| Formula | Symmetry | System | Theory | Remark | Result | experimental value |
|---|---|---|---|---|---|---|
| LaAu₂Ge₂ | I4/mmm | - | HSEsol | - | lowest ω_opt(Γ) (< 0 if imaginary) 31.62 cm^-1 | - |
| ZrZnSb₂ | Amm2 | - | GGA-PBEsol | - | volume per atom 21.6 Å3/atom | - |
| Ta₂AuZn | Cmm2 | - | GGA-PBEsol | - | lowest ω_opt(Γ) (< 0 if imaginary) 49.02 cm^-1; electron-phonon coupling strength λ 0.570; mean free path of electrons at 300 K 5.893 nm | - |
| Hf₂MoAu | P4/mmm | - | GGA-PBEsol | - | stiffness matrix element C13 126.7 GPa; stiffness matrix element C33 211.9 GPa; stiffness matrix element C44 59.66 GPa; Poisson's ratio νH in the Hill approximation 0.349; isotropic aggregate VP 4.025 km/s; S-wave velocity of the polycrystalline material 1.939 km/s | - |
| ordered Mg₀.₂₅Zn₀.₇₅Se | Pmm2 | - | mBJ | - | calculated electronic band gap 3.02 eV | - |
| MgYAu₂Cd₂ | P-3m1 | - | PET-OMAD-S (machine-learned potential) | without LO-TO splitting | maximum zone-center phonon frequency (no LO-TO splitting) 235 cm^-1 | - |
| MgCd₂ZnSO₃ | Pm | +1.6% [010] uniaxial strain | HSE12s | - | lowest ω_opt(Γ) (< 0 if imaginary) 70.58 cm^-1 | - |
| MgZn3S4 | C2/m | - | r²SCAN+rVV10+SOC | - | calculated electronic band gap 0.71 eV | Zn0.75Mg0.25S (alloy, P63mc): band gap = 3.95 eV (film, 300 K, optical transmission) |
| Cu₃TaS₂Te₂ | Cmm2 | +1.5% [010] uniaxial strain | GGA-PBEsol | - | strain energy Es 1.009 meV/atom; σ (uniaxial, tension positive) 0.957 GPa | - |
| sodium hexafluorostannate | P-31m | - | SevenNet-0 (machine-learned potential) | - | volume per atom 14.4 Å3/atom | - |
| Ge₂Ga₂Se₅ | R3m | - | r²SCAN+rVV10 | - | formation energy from the elements -0.39 eV per atom | - |
| Li2SnO3 | Cmc21 | - | GGA-PBEsol | - | S-wave velocity of the polycrystalline material 2.575 km/s; θD from the mean sound velocity 374.7 K | - |
| Mg₆Au₂Pd | P-3m1 | - | MACE-MPA-0 (machine-learned potential) | - | stiffness matrix element C44 11.62 GPa; Poisson's ratio νH in the Hill approximation 0.361; isotropic aggregate VP 3.553 km/s; S-wave velocity of the polycrystalline material 1.655 km/s; θD from the mean sound velocity 209.0 K | - |
| RbLuO₂ | P6₃/mmc | - | r²SCAN | - | a 3.399 Å; cell length c 12.96 Å; ρ_calc 7.492 g cm⁻³; average distance from each atom to its closest neighbor 2.418 Å | RbLuO2 (R-3m): density = 7.6 g/cm³ |
| RbPbTlBr₆ | P312 | - | PET-OMAD-S (machine-learned potential) | - | bulk elastic modulus 12 GPa | - |
| tetragonal germanium arsenide | - | - | r²SCAN | - | volume per atom 20.4 Å3/atom | - |